Computed values

According to r2SCANh, PbZrO3 (Pbam) has a calculated band gap of 3.93 eV.

According to r2SCAN meta-GGA, the (112) face of VP (I41md) has a surface energy γ of 2.15 J/m².

At the HSE06+D3 level, Be3Te8SeO16F12 (Pm) shows a cell volume per atom of 14.2 A^3/atom.

According to PBEsol+DMFT at 600 K, paramagnetic, CaFeO2 (I41/amd) has a largest DMFT instantaneous on-site magnetic moment (z component) of 3.87 μB, a largest persistent on-site moment along one axis in the paramagnetic DMFT solution of 3.85 μB and a DMFT band gap in the paramagnetic phase of 2.9 eV.

At the r2SCAN meta-GGA level, Na2Ca4Ni3ScO12 (C2) shows a formation energy from the elements of -2.25 eV/atom.

At the r2SCAN meta-GGA level, TaRe4C5 (Amm2) shows a shear modulus of 276 GPa and a Young's modulus E of 676 GPa.

According to r2SCAN meta-GGA, YScF6 (P21/m) has a density of 4.49 g/cm3, a formation energy with respect to competing phases of 22 meV per atom and a cohesive energy of the solid of 6.03 eV/atom.

According to r2SCAN+U+rVV10, K2VO(SeO4)2 (Cc) has a density of 3.38 g/cm3 and a formation energy with respect to competing phases of 34 meV per atom.

According to r2SCAN meta-GGA, Y6O8(O2) (C2/m) has a calculated band gap of 4.57 eV.

At the r2SCAN meta-GGA level, perovskite NaSbO3 shows a total magnetic moment per atom of 0.00 Bohr magnetons per atom.

According to r2SCAN meta-GGA, Mn4Si7 (P-4c2) (no spin) has a cell volume per atom of 11.6 A^3/atom. In experiments on Mn4Si7 (P-4c2), the volume is 12.12 Å³/atom (diffraction).

According to HSE06+D3, BiMnO3 (Cc) has a highest magnetic moment on any atom of 3.26 μB and a volume magnetization μ_0M of 0.69 T. When BiMnO3 (monoclinic perovskite, C2) is measured, the ordered moment is 3.2 μB (for Mn, 20 K, neutron powder diffraction). When BiMnO3 (perovskite) is measured, the saturation moment per atom is 0.72 μB.

At the r2SCAN+U level, CoPd2ZrO6 (Cmmm) shows a density of 6.60 g/cm3 and a formation energy with respect to competing phases of 106 meV per atom.

At the r2SCAN+U level, Cu3V2O6 (C2/m) shows a total magnetic moment per atom of 0.09 Bohr magnetons per atom.

At the r2SCAN+U level, BaCu2O3 (Pnma) shows a spin-spiral energy gain over the lowest collinear state of 0.3 meV per magnetic atom.

At the r2SCAN meta-GGA level, CuInSiSe4 (I-4) shows a total magnetic moment per atom of 0.00 Bohr magnetons per atom.